Calculated properties

sodium metaniobate in Amm2, uniaxial strain ε = -1% along [010]
functional: DFT-PBEsol
V/N: 12.3 A^3/atom
experiment: unstrained NaNbO3 (Pbcm): volume = 11.89 Å³/atom (diffraction)

Ga3InP4 in P3m1
functional: PET-MAD-S 1.6+D3(BJ) (machine-learned potential)
V/N: 21.3 A^3/atom

SnSi2CGe2 in P3m1, at 8 GPa
functional: DFT-PBEsol
V/N: 15.9 A^3/atom

Sr3Ti2SnO9 in P4/mmm
functional: rigid-ion Morse (force field)
V/N: 12.5 A^3/atom

K4FeBi2 in C2221
functional: DFT-PBE
V/N: 41.7 A^3/atom

Mg3CdZn2O6 in Cm, ε_biax = +1% in the (001) plane
functional: SevenNet-0 (machine-learned potential)
V/N: 13.1 A^3/atom

RbLaTi2O6 in P4/mmm
functional: SevenNet-l3i5 (machine-learned potential)
V/N: 12.5 A^3/atom

Sr2NbSnO6 in P4/mmm
functional: DFT-PBEsol
V/N: 13.4 A^3/atom

rock-salt yttrium monoarsenide in Fm-3m
functional: DFT-PBEsol
V/N: 23.7 A^3/atom
experiment: volume = 24.21 Å³/atom (diffraction)

titanium orthosilicate in F-43m
functional: DFT-PBE
V/N: 20.8 A^3/atom

CoCuAl in F-43m
functional: SevenNet-0 (machine-learned potential)
V/N: 14.7 A^3/atom

SnCdSeTe in Pmm2
functional: PET-OMat-S (machine-learned potential)
V/N: 37.3 A^3/atom